* hexagonal ordered W<sub>0.5</sub>Mo<sub>0.5</sub>S<sub>2</sub> (P-6m2), at 0.5 GPa: GFN1-xTB (tight binding) computed smallest direct gap 1.163 eV [observed: W0.5Mo0.5S2 (alloy, P63/mmc) at ambient pressure: smallest direct gap 1.85 eV (photoluminescence)]
* trigonal MoSSe<sub>3</sub>W (P3m1), +2% biaxial strain in the (0001) plane: PBE+D3(BJ) computed smallest direct gap 1.251 eV
* rhombohedral scandia (Sc<sub>2</sub>O<sub>3</sub>) (R3m): DFT-PBE computed smallest direct gap 3.567 eV [observed: Sc2O3 (Ia-3): band gap 5.7 eV]
* orthorhombic Ba<sub>2</sub>BiO<sub>6</sub>Ta (Amm2): DFT-PBE computed smallest direct gap 1.115 eV [observed: Ba2BiO6Ta (R-3): band gap 3.2 eV (film, 40 nm, optical absorption)]